Simulation summary

1. MgIn2Se4 [R-3m], sheet, 2 layers: GGA-PBE ionization energy 5.24 eV
2. orthorhombic HfO3Sr [Pnma, orthorhombic], substitutional tantalum on the hafnium site, 1 of 8 replaced: PET-OMat-S (machine-learned potential) substitution energy 2.32 eV
3. Nb2AsP [Pc], (010) surface, 14.3 Å film: HSEsol (remark: doubtful: the step to a band edge, which was taken from another method's bands, may not hold here) ionization energy 4.09 eV
4. HfNbAlC [P-3m1], (11-20) surface, 6.4 Å film: GGA-PBE mean nearest-neighbour distance 2.273 angstrom, film thickness t from the outermost nuclear positions 4.851 angstrom, shortest interatomic distance 2.068 angstrom
5. CoCu2 [P-3m1, trigonal]: EAM (force field) volume per atom 11.6 Å^3/atom
6. HLaO [P4/nmm, tetragonal], substitutional arsenic on the oxygen site, 1 of 8 replaced: AM05 (remark: doubtful) net spin magnetic moment per cell 0.500 μ_B, highest spin moment of any atom 0.138 μ_B
7. VPt3 [Pm-3m]: GGA-PBE a 3.914 angstrom [expt.: a = 3.87 Å (diffraction)]
8. GeSn [Pmna, orthorhombic], (100) facet, 4.3 Å film with H-terminated surfaces: LDA (remark: doubtful: it includes the strain energy of another functional's geometry) γ (relative to bulk and molecular H2) 0.329 J m-2